First-principles data

With WC, we obtain for In4P3As [Pm] a computed band gap of 0.4 eV. With DFT (PBEsol), we obtain for AuCu3Sn4 [C2/m] (+0.8% biaxial strain in the (001) plane) a lattice constant a of 12.59 Å, a lattice constant b of 4.227 Å, a lattice constant c of 7.203 Å, a density of 9.169 g/cm³, a mean distance to the nearest neighbour of 2.600 Å and a shortest distance from Cu to its first shell of neighbours of 2.503 Å. With DFT (PBE), we obtain for ZrMnAuIn [P4mm] (+3% biaxial strain in the (110) plane, other dimensions held) a mean distance to the nearest neighbour of 2.905 Å, a shortest distance from In to its first shell of neighbours of 2.975 Å and a longest distance from In to its first shell of neighbours of 3.513 Å. Calculations on mitrofanovite Pt3Te4 (+1.6% biaxial strain in the (0001) plane) with LAK yield a density of states within about 0.2 eV of the Fermi level of 0.313 states/eV per atom. With PET-MAD-S 1.6 (machine-learned potential), we obtain for WMo2N3 [Cm] an elastic Debye temperature of 589.5 K. Calculations on Y2ScGaN4 [I4/mmm] with DFT (PBE) yield a shear modulus (Hill average) of 107.3 GPa, a Young's modulus (Hill average) of 262.8 GPa, an elastic constant C11 of 297.0 GPa, an elastic constant C12 of 96.27 GPa, an elastic constant C13 of 102.0 GPa and an elastic constant C33 of 244.6 GPa. With SCAN, we obtain for β-SiC (-2% biaxial strain in the (001) plane) a computed smallest direct gap of 5.065 eV. In experiments on unstrained SiC (cubic, F-43m), the smallest direct gap is 6.0 eV (300 K). Calculations on Mn2AlB2 MAB phase [Cmmm] (-1.6% uniaxial strain along [100]) with DFT (PBE) yield a magnetic moment of 0.2 μB per atom. Calculations on NiPd3 [Pm-3m] with rev-vdW-DF2 yield a bulk modulus of 186 GPa. Calculations on Al4PAsSb2 [Ama2] with r2SCAN meta-GGA (remark: doubtful: it includes the strain energy of another functional's geometry) yield a formation energy of -0.4 eV per atom. With GLLB-SC, we obtain for a two-dimensional (2D) nanosheet of HfSSe an electron effective mass of 0.43 electron masses. Calculations on SrCo2As2 [I4/mmm] with DFT-LDA yield a density of states within about 0.2 eV of the Fermi level of 0.872 states/eV per atom, a spin polarisation near the Fermi level of 18.56 % and a largest spin moment on one atom of 0.301 μB. With r2SCAN meta-GGA, we obtain for Sr2ZrSnO6 [I4/m] an electron effective mass of 0.53 electron masses. Calculations on SrMgI4 [R-3m] with HSE06@PBE yield a computed band gap of 2.6 eV. With r2SCAN meta-GGA, we obtain for Na3YCl6 [R-3] an energy relative to the P21/c structure of 2.95 meV/atom. Calculations on SnSiO4 [C2221] with DFT (PBE) yield a volume of 17 Å³ per atom. Calculations on KMgSb [P4/nmm] with DFT (PBEsol) yield a computed band gap of 1.3 eV. With DFT (PBEsol), we obtain for Cd2MnS3 [Imm2] (+2.25% uniaxial strain along [010]) a volume of 23 Å³ per atom. With SevenNet-0 (machine-learned potential), we obtain for InAlGa2N3P [Pm] (-2% biaxial strain in the (001) plane) a volume of 14 Å³ per atom. With PET-MAD-S 1.6 (machine-learned potential), we obtain for TiAl3N4 [P-43m] (at 4 GPa) a volume of 11 Å³ per atom. Calculations on Ga4PSb3 [P-43m] with revPBE+D3(BJ) (remark: doubtful) yield a density of states within about 0.2 eV of the Fermi level of 0.014 states/eV per atom. Calculations on SnCdSSe [R3m] (on the lattice of SnGeSSe) with PET-OMAD-S (machine-learned potential) (remark: without LO-TO splitting) yield a highest zone-center phonon of 198 cm⁻¹. With PW91, we obtain for a two-dimensional (2D) nanosheet of HfVTe4 a magnetic moment of 0.2 μB per atom. With MACE-MPA-0 (machine-learned potential), we obtain for InAl4As4Sb [Imm2] (-2.4% uniaxial strain along [100]) an energy relative to the unstrained cell of 3.679 meV/atom and a uniaxial stress, positive in tension of -1.922 GPa. Calculations on Hf3CrN4 [Pm-3m] with HSE06 hybrid DFT yield a magnetic moment of 0.5 μB per atom. With DFT (PBEsol), we obtain for Ba2CaTi3O9 [P4/mmm] an electron effective mass of 0.56 electron masses. With DFT (PBE), we obtain for TlMnF3 [Pm-3m] (remark: not the ground state) a magnetic moment of 1.0 μB per atom. Calculations on Li2TaSbO6 [R-3] with PET-OMat-S (machine-learned potential) yield a lowest optical phonon at the zone centre (negative if imaginary) of -76.60 cm⁻¹. With CHGNet 0.3.0 (machine-learned potential), we obtain for A7 Sb (remark: doubtful: it relaxed to a cell whose proportions differ from the given one's by over 8%) a highest zone-centre vibration of the computed cell of 71.35 cm⁻¹. With SCAN, we obtain for TaW [Cmm2] a computed band gap of 0.0 eV. With DFT (PBE), we obtain for GeSi2N4 [Cc] (-1% biaxial strain in the (001) plane) an electron effective mass of 0.48 electron masses. Calculations on MoSi2-type Hf2Cu [I4/mmm] (+1.6% biaxial strain in the (001) plane) with r2SCAN meta-GGA yield a volume of 19 Å³ per atom. As measured, unstrained Hf2Cu (I4/mmm) has a volume of 18.64 Å³/atom (diffraction).